Simulation summary

We ran PBEsol on monoclinic hafnium(IV) oxide in No. 14 (+1% [001] uniaxial strain) (remark: without LO-TO splitting) and found that its highest phonon wavenumber at q = 0 (without LO–TO splitting) is 769 cm-1. In the lab, unstrained HfO2 (P21/c) shows a highest zone-centre phonon of 773 cm⁻¹ (Raman scattering).
We ran HSE06 on orthorhombic CsMgAgS2 in No. 67 (biaxially strained by +1.5% in the (010) plane) (remark: without LO-TO splitting) and found that its highest phonon wavenumber at q = 0 (without LO–TO splitting) is 373 cm-1.
We ran PBEsol on trigonal In2Al4P3As3 in No. 156 (remark: without LO-TO splitting) and found that its highest phonon wavenumber at q = 0 (without LO–TO splitting) is 447 cm-1.
When LuCoH6 in R-3m is calculated with PBEsol (remark: without LO-TO splitting), the highest phonon wavenumber at q = 0 (without LO–TO splitting) is 2011 cm-1.
When rhombohedral BaIrNiAg in No. 160 is calculated with PBEsol (remark: without LO-TO splitting), the highest phonon wavenumber at q = 0 (without LO–TO splitting) is 214 cm-1.
We ran MACE-MPA-0 (machine-learned potential) on hexagonal Hf3ZrTi2N6 in No. 187 (remark: without LO-TO splitting) and found that its highest phonon wavenumber at q = 0 (without LO–TO splitting) is 591 cm-1.
When cubic Rh3In in No. 221 is calculated with PBEsol (remark: without LO-TO splitting), the highest phonon wavenumber at q = 0 (without LO–TO splitting) is 224 cm-1.
We ran SevenNet-0 (machine-learned potential) on orthorhombic CdMg3TeSSe2 in No. 38 (remark: without LO-TO splitting) and found that its highest phonon wavenumber at q = 0 (without LO–TO splitting) is 290 cm-1.
When orthorhombic ordered Sc0.4Ga0.6N in No. 44 is calculated with PBEsol (remark: without LO-TO splitting), the highest phonon wavenumber at q = 0 (without LO–TO splitting) is 670 cm-1.
When CdI2-type silicon(IV) sulfide (+2.25% [11-20] uniaxial strain) is calculated with PBEsol+D3 (remark: without LO-TO splitting), the highest phonon wavenumber at q = 0 (without LO–TO splitting) is 565 cm-1. Measurements on unstrained SiS2 (bulk chain structure of edge-sharing tetrahedra, Ibam) find a highest zone-centre phonon of 630 cm⁻¹ (Raman).
When stannite copper cadmium tin selenide in No. 121 is calculated with SOGGA (remark: without LO-TO splitting), the highest phonon wavenumber at q = 0 (without LO–TO splitting) is 228 cm-1.
When VNi5 in C2/m (+1.5% uniaxial strain along [001]) is calculated with PET-OMat-S (machine-learned potential) (remark: without LO-TO splitting), the highest phonon wavenumber at q = 0 (without LO–TO splitting) is 273 cm-1.
When rhombohedral BaLa2SnO6 in No. 146 (-1.5% [0001] uniaxial strain) is calculated with r2SCAN (remark: without LO-TO splitting), the highest phonon wavenumber at q = 0 (without LO–TO splitting) is 571 cm-1.
We ran r2SCAN on monoclinic LaAuSe2 in No. 12 (remark: without LO-TO splitting) and found that its highest phonon wavenumber at q = 0 (without LO–TO splitting) is 233 cm-1.
When tetragonal Cu2SiO4 in No. 122 ((001)-plane biaxial strain: +1.6%, cell clamped out of plane) is calculated with PBEsol (remark: doubtful; without LO-TO splitting), the highest phonon wavenumber at q = 0 (without LO–TO splitting) is 817 cm-1.
When rhombohedral Ca4P2HI in No. 166 is calculated with r2SCAN (remark: without LO-TO splitting), the highest phonon wavenumber at q = 0 (without LO–TO splitting) is 701 cm-1.
When orthorhombic Zr2Si3C5 in No. 44 is calculated with PBEsol (remark: without LO-TO splitting), the highest phonon wavenumber at q = 0 (without LO–TO splitting) is 878 cm-1.
We ran PBEsol on monoclinic BiO2 (dibismuth tetroxide) in No. 15 (remark: without LO-TO splitting) and found that its highest phonon wavenumber at q = 0 (without LO–TO splitting) is 633 cm-1.
We ran r2SCAN on FeGa2Te4 in P-42m (remark: not the ground state; without LO-TO splitting) and found that its highest phonon wavenumber at q = 0 (without LO–TO splitting) is 227 cm-1.
When trigonal MgZn2O3 in No. 164 is calculated with PBEsol (remark: without LO-TO splitting), the highest phonon wavenumber at q = 0 (without LO–TO splitting) is 560 cm-1.
When trigonal RbPtO6Cl in No. 149 (-0.5% [0001] uniaxial strain) is calculated with r2SCAN (remark: without LO-TO splitting), the highest phonon wavenumber at q = 0 (without LO–TO splitting) is 749 cm-1.
We ran MACE-MPA-0 (machine-learned potential) on orthorhombic NiSi2P3 in No. 44 (+1% [100] uniaxial strain) (remark: without LO-TO splitting) and found that its highest phonon wavenumber at q = 0 (without LO–TO splitting) is 387 cm-1.
When hexagonal LaIrZn in No. 187 (+2.4% [1-100] uniaxial strain) is calculated with HSE06 (remark: without LO-TO splitting), the highest phonon wavenumber at q = 0 (without LO–TO splitting) is 223 cm-1.
When rhombohedral Sc2LuAlO6 in No. 148 is calculated with PET-OMat-S (machine-learned potential) (remark: without LO-TO splitting), the highest phonon wavenumber at q = 0 (without LO–TO splitting) is 643 cm-1.